[r2SCAN meta-GGA] A15 V3Ga (#223): volume per atom = 13 A^3/atom
[DFT (PBEsol)] La2CrAlO6 (P4/mmm) (remark: not the ground state): ΔEf = -3.1 eV atom⁻¹
[rVV10] C12H10Cl2ZnN2O4 (#2) (remark: doubtful): directionally averaged hole effective mass (harmonic mean) = 1.547 m0
[r2SCAN+rVV10] NbSn2S3Se3 (#146), at 6 GPa: reflectance at 589 nm = 33.35 %, n(589 nm) = 3.125, 589 nm extinction coefficient = 1.318, n(193 nm) = 1.864, 193 nm extinction coefficient = 2.459
[SCAN] LiSnCl3 (#6): volume per atom = 28 A^3/atom
[sX-LDA] W3S2Se4 (#156), +1.5% axial strain in the [11-20] direction: computed smallest direct gap = 0.979 eV
[MACE-MPA-0+D3(BJ) (machine-learned potential)] C2Cl4 (#14), at 2 GPa (remark: doubtful: it relaxed to a cell whose proportions differ from the given one's by over 8%): volume per atom = 20 A^3/atom
[BLYP] Pb3SnSe2Te2 (#123), [110] axis strained by +1.5%, remaining dimensions unchanged: strain energy = 2.147 meV per atom, stress along the uniaxial loading direction (positive for tension) = 1.225 GPa
[HISS] MnPd2Al4 (#166), (10-11)-layered antiferromagnetic order: magnetization M = 0.0 Bohr magnetons per atom
[r2SCAN meta-GGA] Ni3In2Se2 (R-3m), +2% biaxial strain in the (0001) plane: lattice parameter along the a axis = 5.531 Å, unit-cell parameter c = 13.95 Å, crystallographic density Dx = 7.601 g/cm^3, ⟨dNN⟩ = 2.416 Å, shortest Ni–neighbor distance in the first coordination shell = 2.265 Å, longest Ni bond length in the first coordination shell = 2.265 Å [experimental value: unstrained Ni3In2Se2 (R-3m): a = 5.416, c = 14.202 Å (powder X-ray diffraction)]
[HISS] Nb2NiSb (P21/m): computed VBM–CBM gap = 0.0 eV
[rVV10] C2H6N4Se2 (#14), at 1.5 GPa (remark: without LO-TO splitting): highest phonon wavenumber at q = 0 (without LO–TO splitting) = 3263 cm⁻¹
[B1WC] C4H12F4O2Se2Sn2 (#2), at 2 GPa: computed VBM–CBM gap = 4.7 eV
[OFR2] MnFe2Ni (#123), biaxial ε∥ = +1.6%, (001) plane (remark: doubtful): magnetization M = 0.8 Bohr magnetons per atom
[DFT (PBEsol)] Gd3Se2F4 (#139) (remark: without LO-TO splitting): highest phonon wavenumber at q = 0 (without LO–TO splitting) = 345 cm⁻¹
[DFT (PBEsol)] V2WMo2 (R-3m): ΔEf = -0.1 eV atom⁻¹
[r2SCAN meta-GGA] Fe2Sn (#164): incompressibility = 118 GPa
[SOGGA] Zr4Ni (#139): electronic DOS in a window of about ±0.2 eV centered on the Fermi energy = 1.026 states/eV per atom
[mBEEF] V2TiSe4Te2 (P-6m2): magnetization M = 0.3 Bohr magnetons per atom
[HSE06+D3(BJ)] HfZrPtS3Se3 (#8): computed smallest direct gap = 1.457 eV, median of the optical transition energies = 3.941 eV
[AM05] ordered RhIn0.25Al0.75 (#123), biaxial ε∥ = -2%, (001) plane: electronic DOS in a window of about ±0.2 eV centered on the Fermi energy = 0.291 states/eV per atom
[HSE06 hybrid DFT] Mg6SnO8 (#225), +1.5% biaxial (001) strain at constant perpendicular cell length: computed VBM–CBM gap = 5.4 eV
[DFT (PBEsol)] CuIn2Bi (R3m): electronic DOS in a window of about ±0.2 eV centered on the Fermi energy = 0.440 states/eV per atom, average band velocity magnitude at EF = 9.073 10⁵ m/s
[r2SCAN meta-GGA] La3RuSn (#221): incompressibility = 57 GPa